First-principles data

LiLuF4 (space group I41/a) | AM05 | elastic constant C33: 164 GPa | elastic constant C44: 39.4 GPa | elastic constant C66: 22.3 GPa
trigonal lithium niobate | r²SCAN+rVV10 | elastic constant C33: 247 GPa | elastic constant C44: 63.9 GPa | elastic constant C66: 74.6 GPa; vs experimental value: C33 245 GPa (single crystal, constant field), C44 60.1 GPa (trigonal, single crystal, 293 K, ultrasonic), C66 75 GPa (single crystal, from (c11-c12)/2)
tetragonal EuIrGe$_{3}$ (space group I4mm) | BEEF-vdW | elastic constant C33: 144 GPa | elastic constant C44: 35.5 GPa | elastic constant C66: 38.4 GPa
FeSi-type cobalt monosilicide | AM05 | elastic constant C33: 423 GPa | elastic constant C44: 134 GPa | elastic constant C66: 134 GPa; vs experimental value: C44 115.9 GPa (single crystal, 300 K)